Simulation summary

compound	symmetry	theory	volume [Å³ per atom]	lab value
AuBiO2	R-3m	r2SCAN+rVV10	18.2	-
BaCN2	R-3m	HSE06	20.4	-
Na3AlAs2	Ibam	r2SCAN+rVV10	23.6	-
AlCu2Mg	Fm-3m	PBEsol	13.7	-
Ba2PbHfO6	Fm-3m	r2SCAN	15.1	-
CdH2Rh2	I4/mmm	r2SCAN	10.2	-
Na2SO4	I-42m	r2SCAN	15.9	Na2SO4 (Cmcm): volume 12.57 Å³/atom (diffraction)
PbPtSe	P3121	PBEsol	22.8	-
MgAl	P4/nmm	PBEsol	19.2	-
BaF4OTi	Pbcm	r2SCAN	14.0	volume 14.02 Å³/atom (diffraction)
FO3TeTl3	R3	r2SCAN+rVV10	20.6	-
Li2AuPS4	C2	r2SCAN	20.8	-